rocksalt SeY in #225 by PBEsol => volume 22.9 Å³ per atom [measured: volume = 23.19 Å³/atom (diffraction)]
Co$_{3}$IrRu in #107 by MACE-MPA-0 (machine-learned potential) => volume 12.4 Å³ per atom
tetragonal SeTl in #140 by PET-OMat-S (machine-learned potential) => volume 30.4 Å³ per atom [measured: volume = 28.02 Å³/atom (diffraction)]
Ge3Sn in P21/m by PBEsol => volume 25.7 Å³ per atom
LaSb2 in Cmce by r²SCAN => volume 31.2 Å³ per atom
AlAsW in #107 by PET-OMat-S (machine-learned potential) => volume 15.3 Å³ per atom
BN in #187 by rev-vdW-DF2 => volume 8.8 Å³ per atom [measured: BN (F-43m): volume = 5.91 Å³/atom (diffraction)]
PdFe3 in Fm-3m by MEAM (force field) => volume 12.3 Å³ per atom [measured: PdFe3 (Pm-3m): volume = 13.91 Å³/atom (diffraction)]
GeSnSi2O8 in P2/m by PBE+D3 => volume 9.5 Å³ per atom
tetragonal HfNbO4 in P-4m2 by MACE-MPA-0 (machine-learned potential) => volume 11.1 Å³ per atom
LaCeNi5Cu5 in Amm2 by PBE => volume 14.8 Å³ per atom
C$_{5}$Nb$_{2}$TaW$_{3}$ in #8 by PET-MAD-S 1.6 (machine-learned potential) => volume 11.4 Å³ per atom